First-principles data

BaMgAsH [P4/nmm, no. 129] by DFT (r2SCAN) => computed band gap 1.73 eV
CsFeO2 [Ima2, no. 46] by r²SCAN+U+rVV10 => computed band gap 3.71 eV
LiCu2PS4 [I-42m] by hybrid DFT (HSE06) => computed band gap 2.95 eV
CsRbZrF6 [R3, no. 146] by DD-r²SCANH with spin-orbit coupling => computed band gap 13.10 eV
AgVF6 [R-3, no. 148] by hybrid DFT (HSE06) => computed band gap 2.21 eV
Ba4InNbO8 [Cmmm, no. 65] by hybrid DFT (HSE06) => computed band gap 4.60 eV
RbHgAs [P6_3/mmc, no. 194] by hybrid DFT (HSE06) => computed band gap 0.00 eV
KMgBe3F9 [P-6c2] by an optimally tuned hybrid => computed band gap 13.80 eV
BaInS2Cl [Pmc2_1, no. 26] by hybrid DFT (HSE06) => computed band gap 2.94 eV
Fe2Ga2GeN5 [P1] by DFT (r2SCAN) => computed band gap 0.66 eV
ThTe2Se [P2_1/m, no. 11] by HSEsol => computed band gap 1.31 eV
SrLuCuTe3 [Cmcm, no. 63] by hybrid DFT (HSE06) => computed band gap 1.32 eV
AgRuF6 [R-3, no. 148] by DFT (r2SCAN) => computed band gap 1.57 eV
LiScSi [P-62m, no. 189] by DFT (r2SCAN) => computed band gap 0.00 eV
Ba2MgSb2 [Ibam] by hybrid DFT (HSE06) => computed band gap 1.17 eV
Li4Ba3Ti2N6 [Pnnm, no. 58] by r²SCANh => computed band gap 2.57 eV
cubic perovskite CsSnCl3 by evGW0 => computed band gap 1.82 eV; vs observed: optical gap 2.83 eV (at room temperature, by diffuse reflectance, on a powder)
Ta4Os4Rh [P4/mmm, no. 123] by DFT (PBE) => computed band gap 0.00 eV
YOsGa2 [Cmcm, no. 63] by DFT (r2SCAN) => computed band gap 0.00 eV
SrSmFeO4 [I4mm] by r²SCAN+U (remark: 4f levels left out) => computed band gap 2.64 eV
NaNiGaF6 [P-31c, no. 163] by r²SCAN+U => computed band gap 5.52 eV
Pr2TlSb4 [P-4m2, no. 115] by r²SCAN+rVV10 (remark: 4f levels left out) => computed band gap 0.00 eV
Fe6Rh2N [P4mm, no. 99] by DFT (r2SCAN) => computed band gap 0.00 eV
sulvanite-type Cu3NbTe4 [P-43m] by DFT (PBE) => computed band gap 0.96 eV
LuAcCl6 [P312, no. 149] by hybrid DFT (HSE06) => computed band gap 6.33 eV
NaBiF6 [R-3, no. 148] by DD-r²SCANH with spin-orbit coupling => computed band gap 8.97 eV
Ni2InRuO6 [R3, no. 146] by r²SCAN+U => computed band gap 0.95 eV
α-GaGeTe by hybrid DFT (HSE06) => computed band gap 0.89 eV
CdMnI4 [C2/m] by r²SCAN+rVV10 => computed band gap 2.08 eV
Lu2TiO5 [C2/m, no. 12] by DFT (r2SCAN) => computed band gap 3.16 eV
Na2TlBi [Fm-3m, no. 225] by hybrid DFT (HSE06) => computed band gap 0.31 eV
ScCrO3 [R-3, no. 148] by hybrid DFT (HSE06) => computed band gap 4.78 eV